Computed values

compound & symmetry & case & functional & remark & result & expt. \\
\hline
monoclinic MnFePt2Ni8 & C2/m, No. 12 & - & DFT-HSE06 & - & heat of formation -0.32 eV/atom & - \\
TaNb5As2P4 & P1 & neutral As-on-Nb antisite (site 5 of 5), 48-atom cell, from the pure elements & SCAN+rVV10 & doubtful: it includes the strain energy of another functional's geometry & E_form 4.25 eV & - \\
TaNb2C3 & P4/nmm & (100) surface, 9.4 Å film & DFT-PBEsol & - & vacuum work function 3.93 eV & - \\
rhombohedral ordered AlP0.4Sb0.6 & R3m, No. 160 & - & DFT-HSE06 & - & calculated largest eigenvalue gap in the neighborhood of the Fermi level 1.059 eV; calculated E_LUMO − E_HOMO 1.059 eV & - \\
orthorhombic Cs2TlAs & Amm2, No. 38 & (010) surface, 8.4 Å film & DFT-PBEsol & - & valence band maximum below the vacuum level 2.52 eV & - \\
trigonal Ba3Ti2PbO9 & P-3m1, No. 164 & neutral Pb_Ti, 30-atom cell & DFT-HSE06 & - & average outward displacement of the defect's nearest neighbors 0.123 Å; maximum host-atom displacement 0.131 Å & - \\
orthorhombic Y2PdGe & Amm2, No. 38 & - & DFT-PBEsol & - & incompressibility 88 GPa & - \\
tetragonal NaPdTl2F6 & I4/mmm, No. 139 & (100) surface, 8.9 Å film & DFT-HSE06 & doubtful: it includes the strain energy of another functional's geometry & E_surf 0.28 J/m² & - \\
tetragonal Rh3PtAl4 & P4/mmm, No. 123 & neutral Pt_Al (next to 8 Rh), 32-atom cell & MGGAC & - & DOS near E_F (about ±0.4 eV) 0.371 states/eV per atom & - \\
wolframite-type NiMoO4 & P2/c & - & DFT (LDA) & not the ground state & largest atomic spin magnetic moment 1.457 μB & NiMoO4 (C2/m): ordered moment 1.62 μB (for Ni, 1.5 K, neutron powder diffraction) \\
CaMoO4 & C2/m & - & DFT-PBEsol & - & a-axis length 10.96 Å; cell length b 10.04 Å; unit-cell edge length c 7.442 Å; β (conventional cell) 103.6 ° & - \\
tetragonal IrCuO4 & I4_1md, No. 109 & (110) surface, 4.4 Å film & DFT-HSE06 & - & DOS near E_F (about ±0.2 eV) 0.433 states/eV per atom & - \\